Relaxed structures from a DFT study of interstitial Ni in BN (P63/mmc)

They can include metastable forms and reference structures, such as a clean host or a free molecule. Learned potentials proposed many of the starting structures, and made any amorphous part.

A periodic cell (B48N48Ni, charge -1, net moment 1 μB), relaxed in r2SCAN+rVV10 with forces of up to 0.32 eV/Å left:
97
Lattice="3.7508 -6.4965 6.5286 -7.5016 0 6.5286 -5.001 -8.662 0" pbc="T T T"
B -3.792 -9.354 1.535
B -2.494 -7.209 1.746
N -4.995 -5.765 1.708
N -2.49 -5.762 1.713
B -3.741 -5.048 1.7
B -1.241 -5.046 1.695
N -3.749 -3.608 1.688
N -6.238 -7.938 1.824
B -4.975 -7.205 1.803
N -1.25 -3.609 1.763
B -2.502 -2.89 1.783
B 0.004 -2.888 1.791
N -3.727 -7.909 1.864
N -2.526 -1.455 1.88
N -0.005 -1.464 1.943
B -1.266 -0.746 1.885
B -4.997 -1.431 4.721
N -8.745 -9.375 4.831
B -8.748 -7.934 4.83
B -6.253 -3.606 4.842
N -5 -2.881 4.829
B -3.752 -12.268 4.916
N -2.499 -11.545 4.871
B -7.503 -10.099 4.909
B -5 -10.102 4.945
B -2.501 -10.104 4.91
N -1.251 -9.379 4.905
B -6.251 -7.937 4.938
B -3.751 -7.939 4.945
B -1.25 -7.934 4.931
N -7.498 -7.213 4.902
N -5.001 -7.216 4.945
N -0.005 -7.209 4.911
B -7.5 -5.77 4.887
B -5.001 -5.773 4.919
B -2.503 -5.771 4.944
B 0.002 -5.765 4.927
N -6.248 -5.053 4.888
N -3.753 -5.047 4.923
N -1.254 -5.047 4.944
N 1.248 -5.042 4.914
B -3.756 -3.601 4.899
B -1.253 -3.604 4.948
N -2.502 -2.881 4.926
N -5.003 -11.545 4.96
N -6.251 -9.379 4.955
N -3.75 -9.381 4.952
N -2.502 -7.214 4.957
Ni 3.302 -6.935 6.561
N -6.242 -12.266 8.115
B -7.495 -11.541 8.093
B -4.991 -11.546 8.136
N -10.005 -10.093 8.057
N -7.495 -10.098 8.102
N -4.995 -10.103 8.126
N -2.496 -10.101 8.146
B -8.759 -9.379 8.102
B -6.246 -9.376 8.112
B -3.745 -9.378 8.129
N -6.242 -7.933 8.108
N -3.742 -7.936 8.1
N -1.248 -7.938 8.142
B -7.497 -7.213 8.143
B -4.99 -7.211 8.105
B -2.495 -7.211 8.117
N -4.993 -5.768 8.098
N -2.49 -5.766 8.089
B -6.241 -5.04 8.139
B -3.744 -5.043 8.095
B -1.238 -5.049 8.128
N -3.743 -3.599 8.082
B -4.997 -2.865 8.098
B -3.74 -13.714 8.24
N -3.74 -12.271 8.177
B -2.491 -11.543 8.185
B -1.245 -9.38 8.169
N -8.743 -7.933 8.16
N -7.49 -5.768 8.172
N 0.011 -5.774 8.2
N -6.244 -3.601 8.164
B -0.002 -7.222 8.251
N -2.463 -7.206 11.061
B -7.484 -14.43 11.155
N -8.733 -13.692 11.163
N -5.016 -7.219 11.232
N -6.239 -13.704 11.277
B -8.745 -12.266 11.296
B -6.248 -12.264 11.34
N -7.496 -11.539 11.344
N -3.744 -9.395 11.347
N -4.998 -11.547 11.391
B -7.498 -10.098 11.399
B -4.991 -10.1 11.378
N -6.249 -9.382 11.395
B -6.254 -7.936 11.366
B -3.716 -7.925 11.399
B -4.981 -5.766 11.376

A periodic cell (B48N48Ni, charge -1, net moment 1 μB), relaxed in r2SCAN+rVV10 with forces of up to 0.22 eV/Å left:
97
Lattice="3.7508 -6.4965 6.5286 -7.5016 0 6.5286 -5.001 -8.662 0" pbc="T T T"
B -4.99 -7.25 1.622
N -4.994 -5.785 1.592
B -3.75 -5.06 1.64
B -3.737 -9.365 1.737
B -2.486 -7.213 1.74
N -2.488 -5.766 1.671
B -1.245 -5.042 1.662
N -3.753 -3.614 1.668
N -1.246 -3.598 1.715
B 0.007 -2.882 1.723
B -2.509 -2.892 1.764
N 0.005 -1.438 1.846
N -6.264 -7.938 1.905
N -3.712 -7.927 1.862
N -2.529 -1.461 1.9
B -1.282 -0.733 1.9
N -2.498 -11.548 4.838
B -4.999 -1.43 4.776
B -3.752 -12.273 4.876
N -5.004 -11.545 4.927
B -7.505 -10.103 4.921
B -5 -10.103 4.945
B -2.495 -10.11 4.898
N -8.745 -9.376 4.862
N -3.747 -9.386 4.941
N -1.247 -9.382 4.894
B -8.746 -7.933 4.853
B -6.247 -7.941 4.94
B -3.751 -7.943 4.941
B -1.247 -7.937 4.922
N -7.494 -7.218 4.922
N -4.999 -7.218 4.945
N -0.003 -7.215 4.897
B -7.497 -5.774 4.902
B -4.997 -5.775 4.917
B -2.499 -5.777 4.934
B 0.006 -5.769 4.901
N -6.246 -5.055 4.901
N -3.748 -5.051 4.917
N -1.253 -5.049 4.924
N 1.244 -5.041 4.872
B -6.25 -3.607 4.877
B -3.757 -3.606 4.905
B -1.252 -3.607 4.93
N -4.999 -2.88 4.862
N -2.503 -2.886 4.927
N -6.252 -9.386 4.96
N -2.502 -7.22 4.953
Ni 3.152 -6.778 6.58
N -6.24 -12.266 8.126
B -2.487 -11.556 8.138
B -7.49 -11.543 8.106
B -4.988 -11.544 8.138
N -7.489 -10.099 8.117
N -4.991 -10.099 8.127
N -2.495 -10.108 8.133
B -8.739 -9.372 8.146
B -6.239 -9.375 8.118
B -3.74 -9.378 8.129
N -6.239 -7.932 8.109
N -3.746 -7.934 8.109
B -7.488 -7.208 8.145
B -4.991 -7.207 8.113
B -2.497 -7.214 8.126
N -4.992 -5.763 8.099
N -2.492 -5.769 8.097
B -1.243 -5.05 8.145
B -6.242 -5.043 8.135
B -3.741 -5.044 8.103
N -3.741 -3.598 8.084
B -4.991 -2.875 8.124
N -3.744 -12.271 8.168
N -9.99 -10.097 8.151
B -1.248 -9.383 8.164
N -8.731 -7.932 8.182
N -1.251 -7.939 8.165
N -7.492 -5.763 8.155
N 0 -5.776 8.238
N -6.243 -3.598 8.151
B -3.752 -13.713 8.289
B -0.007 -7.222 8.278
N -8.727 -13.686 11.089
B -7.487 -14.419 11.159
B -8.741 -12.27 11.249
N -5.017 -7.224 11.207
N -2.471 -7.203 11.155
N -6.237 -13.704 11.287
B -6.241 -12.263 11.339
N -7.491 -11.544 11.323
B -6.25 -7.94 11.342
N -4.99 -11.544 11.401
B -7.494 -10.106 11.391
B -4.99 -10.098 11.402
N -6.249 -9.388 11.399
N -3.74 -9.385 11.406
B -3.734 -7.915 11.408
B -4.967 -5.758 11.432

A periodic cell (B48N48Ni, charge -1, net moment 1 μB), relaxed in r2SCAN+rVV10 with forces of up to 0.32 eV/Å left:
97
Lattice="3.7508 -6.4965 6.5286 -7.5016 0 6.5286 -5.001 -8.662 0" pbc="T T T"
B -4.996 -7.264 1.519
N -4.994 -5.785 1.539
B -3.754 -5.065 1.613
B -2.488 -7.215 1.732
N -2.487 -5.768 1.654
B -1.244 -5.045 1.655
N -3.75 -3.617 1.658
N -1.243 -3.6 1.702
B 0.007 -2.878 1.712
B -3.73 -9.365 1.765
N -3.714 -7.931 1.833
B -2.507 -2.892 1.754
N 0.007 -1.432 1.818
N -6.266 -7.938 1.9
N -2.529 -1.463 1.894
B -1.283 -0.73 1.883
B -3.748 -12.273 4.844
N -2.494 -11.546 4.814
N 1.245 -5.04 4.824
B -4.995 -1.437 4.802
N -5 -11.547 4.902
B -7.498 -10.107 4.92
B -5 -10.107 4.931
B -2.496 -10.109 4.884
N -8.742 -9.382 4.872
N -3.748 -9.386 4.929
N -1.247 -9.381 4.894
B -8.748 -7.939 4.861
B -6.249 -7.939 4.936
B -3.749 -7.943 4.933
B -1.248 -7.937 4.919
N -7.499 -7.218 4.926
N -4.998 -7.22 4.944
N -2.5 -7.217 4.944
N -0.001 -7.214 4.9
B -7.499 -5.775 4.911
B -5.001 -5.778 4.921
B -2.5 -5.775 4.928
B 0.008 -5.767 4.881
N -6.248 -5.054 4.916
N -3.752 -5.055 4.922
N -1.251 -5.051 4.909
B -6.249 -3.608 4.897
B -3.752 -3.61 4.91
B -1.248 -3.609 4.914
N -4.997 -2.886 4.878
N -2.499 -2.889 4.925
N -6.248 -9.383 4.952
Ni 3.103 -6.667 6.58
N -6.243 -12.266 8.132
B -2.483 -11.559 8.111
B -7.491 -11.541 8.12
B -4.988 -11.547 8.133
N -7.488 -10.097 8.136
N -4.991 -10.101 8.122
N -2.493 -10.108 8.121
B -6.238 -9.375 8.128
B -3.739 -9.381 8.123
N -6.237 -7.931 8.125
N -3.742 -7.936 8.113
B -4.988 -7.209 8.117
B -2.494 -7.214 8.131
N -4.991 -5.765 8.107
N -2.493 -5.77 8.109
B -6.24 -5.042 8.142
B -3.741 -5.044 8.114
N -3.742 -3.599 8.101
B -4.989 -2.876 8.148
N -3.744 -12.271 8.153
N -9.988 -10.098 8.196
B -8.738 -9.373 8.175
B -1.245 -9.387 8.159
N -8.73 -7.933 8.203
N -1.251 -7.943 8.175
B -7.487 -7.21 8.157
N -7.489 -5.765 8.156
B -1.243 -5.05 8.156
N -6.243 -3.597 8.158
B -3.753 -13.715 8.285
B -0.007 -7.222 8.285
N -0.003 -5.777 8.251
N -8.726 -13.689 11.076
B -7.49 -14.423 11.189
B -8.739 -12.271 11.234
N -2.473 -7.211 11.202
N -6.238 -13.708 11.299
B -6.245 -12.266 11.346
N -7.492 -11.542 11.318
N -5.005 -7.224 11.261
N -4.994 -11.547 11.414
B -7.495 -10.105 11.398
B -4.993 -10.101 11.426
N -6.248 -9.384 11.424
N -3.743 -9.385 11.431
B -6.249 -7.939 11.383
B -3.733 -7.924 11.394
B -4.97 -5.747 11.413

A periodic cell (B48N48Ni, charge +1, net moment 1 μB), relaxed in r2SCAN+rVV10 with forces of up to 0.12 eV/Å left:
97
Lattice="3.7508 -6.4965 6.5286 -7.5016 0 6.5286 -5.001 -8.662 0" pbc="T T T"
B -3.743 -9.374 1.69
N -6.242 -7.934 1.727
N -3.743 -7.932 1.711
B -4.992 -7.209 1.732
B -2.493 -7.209 1.69
N -4.993 -5.766 1.719
N -2.492 -5.766 1.692
B -3.742 -5.044 1.708
B -1.246 -5.042 1.659
N -3.742 -3.602 1.702
N -1.241 -3.6 1.678
B -2.493 -2.879 1.702
B 0.005 -2.877 1.657
N -2.494 -1.435 1.712
N 0.009 -1.436 1.699
B -1.242 -0.716 1.723
B -7.51 -10.1 4.903
B -5.012 -10.097 4.928
N -8.761 -9.377 4.927
N -6.261 -9.377 4.899
N -3.762 -9.376 4.923
B -8.755 -7.936 4.939
B -6.262 -7.935 4.89
B -3.762 -7.933 4.895
B -1.264 -7.934 4.943
N -7.511 -7.21 4.904
N -5.012 -7.211 4.883
N -2.511 -7.211 4.905
B -7.513 -5.768 4.905
B -5.014 -5.769 4.873
B -2.514 -5.769 4.9
N -6.263 -5.044 4.891
N -3.764 -5.045 4.885
N -1.264 -5.048 4.948
B -6.26 -3.603 4.914
B -3.761 -3.602 4.888
B -1.265 -3.605 4.937
N -5.011 -2.878 4.909
N -2.51 -2.881 4.898
N -5.016 -11.542 4.974
B -2.514 -10.093 4.968
N -1.261 -9.377 4.95
N -0.01 -7.212 5.004
B -0.024 -5.77 5.043
B -5.005 -1.439 4.955
B -3.774 -12.254 5.079
B -1.261 -12.24 5.097
N -2.514 -11.541 5.056
N 1.223 -5.04 5.175
B 2.455 -5.777 5.257
B -3.715 -5.027 7.889
B -4.995 -7.241 8.025
N -4.99 -5.77 7.977
N -2.484 -5.769 8.008
B -6.266 -5.034 8.048
N -3.739 -3.593 8
N -6.244 -12.264 8.146
B -7.484 -11.533 8.099
N -6.245 -7.933 8.112
N -3.738 -7.936 8.07
B -7.498 -7.212 8.144
B -2.481 -7.221 8.069
N -7.494 -5.766 8.131
B -1.229 -5.043 8.125
N -6.242 -3.599 8.102
B -4.994 -2.868 8.082
B -3.74 -13.705 8.247
N -3.744 -12.262 8.239
B -4.991 -11.541 8.198
B -2.492 -11.541 8.24
N -9.993 -10.097 8.17
N -7.491 -10.096 8.157
N -4.992 -10.098 8.179
N -2.493 -10.098 8.208
B -8.742 -9.374 8.171
B -6.241 -9.379 8.154
B -3.74 -9.383 8.157
B -1.241 -9.38 8.207
N -8.744 -7.932 8.189
N -1.24 -7.934 8.17
B 0.01 -7.21 8.212
N 0.01 -5.766 8.212
Ni -4.323 -5.523 9.839
N -6.256 -13.705 11.525
B -6.26 -12.26 11.513
N -7.516 -11.542 11.538
N -5.013 -11.541 11.459
B -7.514 -10.096 11.501
B -5.012 -10.099 11.482
N -6.263 -9.377 11.498
N -3.76 -9.374 11.49
B -7.483 -14.437 11.623
B -6.271 -7.941 11.556
B -3.755 -7.942 11.58
N -5.013 -7.213 11.643
N -2.507 -7.212 11.574
N -8.764 -13.713 11.691

A periodic cell (B48N48Ni, charge +2, net moment 2 μB), relaxed in HSE06:
97
Lattice="3.7508 -6.4965 6.5286 -7.5016 0 6.5286 -5.001 -8.662 0" pbc="T T T"
N -6.241 -7.945 1.649
B -2.476 -7.206 1.632
N -2.5 -5.776 1.635
B -1.245 -5.054 1.622
N -1.249 -3.607 1.633
B 0.002 -2.912 1.628
N -3.76 -7.946 1.652
N -5.001 -5.763 1.725
B -3.744 -5.045 1.677
N -3.751 -3.609 1.664
B -2.504 -2.896 1.677
N -2.509 -1.448 1.725
N 0.001 -1.432 1.65
B -3.714 -9.404 1.766
B -5 -7.178 1.768
B -1.284 -0.74 1.767
N 1.238 -5.046 4.803
B -3.759 -12.259 4.862
N -5.003 -11.545 4.886
N -2.501 -11.549 4.9
B -7.499 -10.11 4.905
B -5.002 -10.103 4.905
B -2.501 -10.1 4.911
N -8.753 -9.383 4.897
N -6.252 -9.383 4.891
N -3.75 -9.382 4.896
N -1.251 -9.382 4.919
B -8.741 -7.94 4.856
B -6.249 -7.94 4.898
B -3.752 -7.938 4.909
B -1.257 -7.94 4.91
N -7.5 -7.218 4.873
N -5.001 -7.217 4.89
N -2.502 -7.219 4.905
N 0 -7.217 4.896
B -7.501 -5.775 4.868
B -4.999 -5.773 4.898
B -2.503 -5.775 4.905
B -0.016 -5.773 4.86
N -6.252 -5.054 4.879
N -3.75 -5.052 4.907
N -1.254 -5.051 4.89
B -6.245 -3.619 4.856
B -3.747 -3.612 4.908
B -1.252 -3.608 4.896
N -5.002 -2.885 4.898
N -2.501 -2.887 4.91
B -4.979 -1.456 4.899
Ni 3.75 -6.495 6.527
N -6.251 -12.27 8.143
B -5.006 -11.543 8.145
N -5.001 -10.104 8.147
B -6.249 -9.383 8.148
N -6.251 -7.939 8.149
B -7.495 -7.216 8.144
B -5.002 -7.217 8.145
N -7.502 -5.774 8.136
B -6.251 -5.058 8.143
B -3.75 -5.053 8.149
B -1.255 -5.047 8.149
B -3.773 -13.7 8.155
N -3.751 -12.271 8.156
B -7.5 -11.548 8.157
B -2.507 -11.539 8.198
N -9.992 -10.111 8.249
N -7.5 -10.105 8.164
N -2.501 -10.104 8.175
B -8.738 -9.383 8.193
B -3.753 -9.382 8.156
B -1.252 -9.382 8.187
N -8.751 -7.939 8.158
N -3.753 -7.939 8.164
N -1.252 -7.938 8.181
B -2.504 -7.218 8.156
B -0.012 -7.216 8.198
N -5.001 -5.773 8.158
N -2.501 -5.775 8.163
N 0 -5.773 8.156
N -6.252 -3.609 8.154
N -3.75 -3.61 8.167
B -4.995 -2.897 8.191
B -7.469 -14.416 11.287
N -6.244 -13.709 11.329
N -3.751 -9.393 11.329
B -3.753 -7.979 11.285
B -5.038 -5.753 11.287
N -8.753 -13.724 11.403
B -6.249 -12.261 11.378
B -8.754 -12.244 11.426
N -7.504 -11.549 11.421
N -5.003 -11.547 11.39
B -7.509 -10.102 11.432
B -5.008 -10.111 11.377
N -6.253 -9.381 11.419
B -6.276 -7.951 11.422
N -4.994 -7.211 11.401
N -2.512 -7.212 11.405

A periodic cell (B48N48Ni, charge +1, net moment 1 μB), relaxed in HSE06:
97
Lattice="3.7508 -6.4965 6.5286 -7.5016 0 6.5286 -5.001 -8.662 0" pbc="T T T"
B -1.245 -5.052 1.632
N -1.247 -3.605 1.626
B 0.002 -2.897 1.618
B -2.482 -7.209 1.719
N -4.998 -5.767 1.742
N -2.495 -5.772 1.679
B -3.745 -5.049 1.695
N -3.749 -3.609 1.658
B -2.502 -2.892 1.668
N -2.509 -1.447 1.722
N 0 -1.428 1.663
B -3.723 -9.385 1.757
N -6.25 -7.935 1.791
N -3.741 -7.935 1.802
B -4.993 -7.196 1.815
B -1.276 -0.728 1.775
B -0.012 -5.773 4.837
N 1.238 -5.046 4.796
B -6.247 -3.611 4.841
B -4.986 -1.45 4.818
B -3.756 -12.263 4.869
N -2.5 -11.55 4.91
N -5.001 -11.544 4.896
B -7.496 -10.103 4.899
B -4.999 -10.101 4.923
B -2.5 -10.102 4.923
N -8.749 -9.382 4.869
N -6.248 -9.379 4.914
N -3.748 -9.381 4.924
N -1.25 -9.383 4.916
B -8.745 -7.939 4.867
B -6.249 -7.935 4.92
B -3.749 -7.936 4.928
B -1.254 -7.939 4.899
N -7.501 -7.215 4.902
N -4.999 -7.215 4.923
N -2.499 -7.215 4.917
N -0.002 -7.217 4.85
B -7.5 -5.772 4.892
B -5 -5.771 4.913
B -2.502 -5.772 4.907
N -3.75 -5.05 4.91
N -6.251 -5.049 4.892
N -1.252 -5.049 4.883
B -3.746 -3.609 4.891
B -1.251 -3.605 4.894
N -4.997 -2.886 4.853
N -2.499 -2.883 4.899
Ni 3.647 -6.497 6.526
B -7.501 -11.551 8.149
N -5.002 -10.107 8.143
B -6.25 -9.385 8.141
B -3.752 -9.386 8.143
N -6.249 -7.941 8.133
N -3.751 -7.943 8.132
B -7.496 -7.218 8.149
B -5 -7.22 8.122
B -2.502 -7.22 8.139
N -7.5 -5.774 8.135
N -5.002 -5.775 8.124
N -2.501 -5.776 8.139
B -6.251 -5.054 8.124
B -3.751 -5.055 8.125
N -6.252 -3.606 8.131
N -3.751 -3.611 8.144
B -3.764 -13.705 8.242
N -6.252 -12.272 8.152
N -3.751 -12.271 8.201
B -5.003 -11.548 8.162
B -2.502 -11.545 8.216
N -9.994 -10.108 8.223
N -7.5 -10.108 8.158
N -2.5 -10.107 8.168
B -8.741 -9.383 8.196
B -1.251 -9.385 8.174
N -8.747 -7.94 8.194
N -1.252 -7.941 8.165
B -0.008 -7.218 8.208
N 0 -5.774 8.196
B -1.252 -5.052 8.157
B -4.997 -2.891 8.162
B -3.748 -7.961 11.24
B -7.477 -14.434 11.303
N -3.751 -9.39 11.315
B -6.268 -7.948 11.333
N -5.004 -7.222 11.251
N -2.495 -7.221 11.266
B -5.032 -5.767 11.272
N -8.756 -13.729 11.388
N -6.246 -13.711 11.366
B -8.755 -12.26 11.432
B -6.251 -12.266 11.407
N -7.506 -11.552 11.436
N -5.002 -11.548 11.411
B -7.506 -10.105 11.426
B -5.005 -10.108 11.367
N -6.255 -9.383 11.381

A periodic cell (B48N48Ni), relaxed in HSE06 with forces of up to 0.11 eV/Å left:
97
Lattice="3.7508 -6.4965 6.5286 -7.5016 0 6.5286 -5.001 -8.662 0" pbc="T T T"
B -3.732 -9.377 1.729
N -3.732 -7.932 1.747
B -4.982 -7.209 1.712
B -2.484 -7.211 1.682
N -4.992 -5.771 1.654
N -2.489 -5.769 1.661
B -3.741 -5.051 1.661
B -1.24 -5.046 1.656
N -3.749 -3.611 1.679
N -1.242 -3.603 1.702
B 0.01 -2.889 1.703
N -6.239 -7.94 1.752
B -2.502 -2.892 1.752
N 0.011 -1.439 1.776
B -1.27 -0.741 1.821
N -2.521 -1.458 1.856
B -3.751 -12.264 4.844
B 0.001 -5.765 4.846
N 1.239 -5.036 4.796
B -4.99 -1.44 4.84
N -5 -11.543 4.894
N -2.495 -11.544 4.851
B -7.496 -10.104 4.914
B -4.996 -10.102 4.917
B -2.494 -10.104 4.893
N -8.743 -9.38 4.889
N -6.246 -9.381 4.929
N -3.744 -9.382 4.916
N -1.243 -9.38 4.896
B -8.744 -7.937 4.877
B -6.245 -7.938 4.924
B -3.746 -7.939 4.921
B -1.245 -7.936 4.895
N -7.494 -7.216 4.907
N -4.995 -7.216 4.923
N -2.496 -7.217 4.913
N 0.004 -7.213 4.86
B -7.495 -5.773 4.899
B -4.996 -5.773 4.916
B -2.497 -5.773 4.909
N -6.245 -5.053 4.903
N -3.746 -5.052 4.915
N -1.25 -5.048 4.89
B -6.244 -3.61 4.878
B -3.748 -3.608 4.908
B -1.249 -3.605 4.902
N -4.994 -2.885 4.881
N -2.498 -2.885 4.919
Ni 3.016 -6.768 6.518
N -6.242 -12.267 8.134
B -7.492 -11.543 8.13
B -4.993 -11.544 8.137
N -7.492 -10.099 8.137
N -4.993 -10.101 8.129
N -2.494 -10.105 8.147
B -6.242 -9.377 8.13
B -3.743 -9.38 8.132
N -6.241 -7.934 8.131
N -3.744 -7.936 8.125
B -7.489 -7.211 8.148
B -4.991 -7.211 8.122
B -2.495 -7.214 8.147
N -4.992 -5.768 8.12
N -2.492 -5.769 8.134
B -6.241 -5.047 8.144
B -3.741 -5.046 8.128
N -3.742 -3.602 8.129
B -3.75 -13.71 8.207
N -3.744 -12.271 8.156
B -2.493 -11.547 8.161
N -9.99 -10.099 8.187
B -8.739 -9.375 8.164
B -1.246 -9.382 8.183
N -8.739 -7.932 8.173
N -1.248 -7.939 8.187
N -7.492 -5.767 8.151
N 0.007 -5.773 8.209
B -1.242 -5.049 8.154
N -6.242 -3.603 8.165
B -4.991 -2.881 8.159
B -0.003 -7.22 8.266
N -8.733 -13.697 11.249
N -4.994 -7.219 11.239
B -7.487 -14.427 11.287
B -8.742 -12.263 11.333
B -3.734 -7.942 11.341
N -2.478 -7.212 11.28
B -5.001 -5.754 11.343
N -6.239 -13.708 11.36
B -6.243 -12.265 11.384
N -7.492 -11.542 11.38
N -4.993 -11.547 11.413
B -7.495 -10.101 11.406
B -4.991 -10.104 11.396
N -6.244 -9.381 11.398
N -3.741 -9.39 11.379
B -6.254 -7.942 11.361

A periodic cell (B48N48Ni, charge -1, net moment 1 μB), relaxed in HSE06 with forces of up to 0.15 eV/Å left:
97
Lattice="3.7508 -6.4965 6.5286 -7.5016 0 6.5286 -5.001 -8.662 0" pbc="T T T"
B -3.767 -9.372 1.59
N -6.272 -7.931 1.553
N -3.768 -7.931 1.553
B -5.019 -7.208 1.567
B -2.519 -7.21 1.609
N -5.017 -5.764 1.558
N -2.515 -5.765 1.604
B -3.767 -5.044 1.59
N -3.766 -3.6 1.604
N -1.267 -3.6 1.629
B -2.517 -2.878 1.607
B -0.017 -2.876 1.639
N -2.517 -1.434 1.596
N -0.018 -1.433 1.589
B -1.268 -0.71 1.578
B -1.261 -5.047 1.655
N -5.007 -7.214 4.357
N -6.259 -9.392 4.739
N -3.754 -9.393 4.742
B -6.248 -7.929 4.715
B -3.767 -7.929 4.714
B -7.504 -10.101 4.824
B -5.007 -10.105 4.773
B -2.511 -10.1 4.845
B -8.756 -7.93 4.846
N -7.521 -7.206 4.752
N -2.494 -7.207 4.758
B -7.514 -5.765 4.797
B -5.008 -5.786 4.753
B -2.503 -5.767 4.793
N -6.27 -5.04 4.774
N -3.746 -5.04 4.764
B -3.755 -3.609 4.838
B -3.758 -12.267 4.904
N -5.006 -11.548 4.857
N -2.507 -11.545 4.904
N -8.758 -9.377 4.866
N -1.258 -9.377 4.882
B -1.259 -7.929 4.858
N -0.005 -7.21 4.929
B -0.006 -5.768 4.916
N -1.252 -5.045 4.871
N 1.245 -5.047 4.948
B -6.26 -3.609 4.864
B -1.256 -3.604 4.862
N -5.008 -2.882 4.88
N -2.505 -2.883 4.854
B -5.005 -1.44 4.904
Ni -5 -7.24 6.245
B -3.77 -13.704 8.123
N -3.77 -12.26 8.142
B -2.516 -11.54 8.143
N -6.269 -12.262 8.205
B -7.52 -11.538 8.23
B -5.019 -11.534 8.201
N -10.02 -10.095 8.156
N -7.523 -10.099 8.241
N -2.513 -10.1 8.202
B -8.77 -9.374 8.198
B -1.266 -9.375 8.184
N -8.775 -7.932 8.201
N -1.261 -7.932 8.219
B -5.019 -7.2 8.24
B -0.017 -7.209 8.162
N -0.019 -5.765 8.153
B -1.273 -5.045 8.211
N -6.271 -3.591 8.238
B -5.017 -2.875 8.218
N -5.019 -10.095 8.274
B -6.276 -9.37 8.321
B -3.76 -9.372 8.307
B -7.521 -7.217 8.308
B -2.516 -7.216 8.318
N -7.518 -5.766 8.274
N -2.518 -5.765 8.293
B -6.263 -5.035 8.335
B -3.775 -5.038 8.348
N -3.767 -3.594 8.261
N -6.292 -7.943 8.425
N -3.745 -7.945 8.419
N -5.02 -5.732 8.465
N -6.26 -13.708 11.437
B -6.26 -12.264 11.437
N -5.014 -11.54 11.409
B -5.01 -10.098 11.449
B -7.508 -14.431 11.47
N -8.757 -13.708 11.486
B -8.76 -12.265 11.463
N -7.51 -11.542 11.459
B -7.512 -10.097 11.451
N -6.26 -9.377 11.476
N -3.759 -9.377 11.458
B -6.258 -7.932 11.47
B -3.757 -7.935 11.471
N -5.007 -7.212 11.496
N -2.505 -7.212 11.474
B -5.007 -5.77 11.478

A periodic cell (B48N48Ni, charge -2), relaxed in HSE06:
97
Lattice="3.7508 -6.4965 6.5286 -7.5016 0 6.5286 -5.001 -8.662 0" pbc="T T T"
N -3.771 -3.595 1.595
N -1.27 -3.597 1.623
B -2.524 -2.874 1.596
B -0.022 -2.866 1.645
N -2.522 -1.434 1.587
B -3.764 -9.356 1.688
B -2.533 -7.221 1.698
N -2.52 -5.766 1.68
B -3.788 -5.049 1.685
B -1.279 -5.044 1.661
N -0.019 -1.431 1.669
B -1.272 -0.691 1.679
N -6.283 -7.938 1.77
N -3.753 -7.941 1.768
N -5.019 -5.749 1.771
B -5.017 -7.21 2.244
N -5.013 -7.211 3.849
B -7.48 -10.091 4.823
B -5.008 -10.104 4.782
N -6.242 -9.379 4.76
N -3.775 -9.375 4.763
B -6.133 -7.863 4.755
B -3.886 -7.862 4.75
B -1.291 -7.919 4.848
N -7.5 -7.2 4.773
N -2.519 -7.199 4.763
B -5.007 -5.913 4.753
B -7.513 -5.768 4.795
B -2.504 -5.768 4.778
N -6.266 -5.062 4.772
N -3.748 -5.061 4.757
B -3.753 -3.633 4.822
N -2.501 -2.886 4.843
B -3.757 -12.267 4.906
N -5.002 -11.555 4.857
N -2.513 -11.538 4.907
B -2.539 -10.079 4.85
N -8.748 -9.378 4.865
N -1.269 -9.371 4.877
B -8.728 -7.925 4.852
N -0.014 -7.21 4.905
B -0.006 -5.768 4.902
N 1.251 -5.051 4.937
N -1.244 -5.045 4.854
B -6.25 -3.637 4.851
B -1.253 -3.605 4.852
N -5.003 -2.89 4.866
B -4.993 -1.446 4.896
Ni -5.002 -7.211 6.303
N -10.013 -10.1 8.143
B -1.268 -9.374 8.148
B -0.016 -7.207 8.133
N -0.022 -5.767 8.142
B -3.754 -13.718 8.222
N -6.266 -12.263 8.172
N -3.766 -12.263 8.224
B -7.513 -11.541 8.167
B -5.006 -11.546 8.202
B -2.499 -11.546 8.232
N -7.514 -10.099 8.177
N -5.016 -10.099 8.234
N -2.518 -10.091 8.17
B -8.768 -9.374 8.162
B -6.266 -9.381 8.239
B -3.761 -9.38 8.236
N -8.764 -7.934 8.171
N -1.271 -7.927 8.152
B -7.526 -7.21 8.236
B -2.513 -7.208 8.225
N -7.522 -5.764 8.229
N -2.519 -5.763 8.216
B -6.276 -5.036 8.244
B -3.765 -5.038 8.238
B -1.264 -5.045 8.167
N -6.27 -3.597 8.187
N -3.766 -3.599 8.178
B -5.018 -2.874 8.164
N -6.274 -7.936 8.323
N -3.762 -7.933 8.32
B -5.019 -7.208 8.35
N -5.02 -5.754 8.328
N -6.251 -13.706 11.435
B -6.263 -12.262 11.437
N -5.022 -11.536 11.403
B -7.526 -10.091 11.444
B -5.013 -10.099 11.436
N -3.756 -9.386 11.439
B -7.499 -14.431 11.472
N -8.753 -13.708 11.477
B -8.767 -12.261 11.469
N -7.517 -11.538 11.453
N -6.266 -9.374 11.454
B -6.267 -7.931 11.465
B -3.752 -7.943 11.471
N -5.006 -7.216 11.484
N -2.501 -7.216 11.463
B -5.001 -5.77 11.489
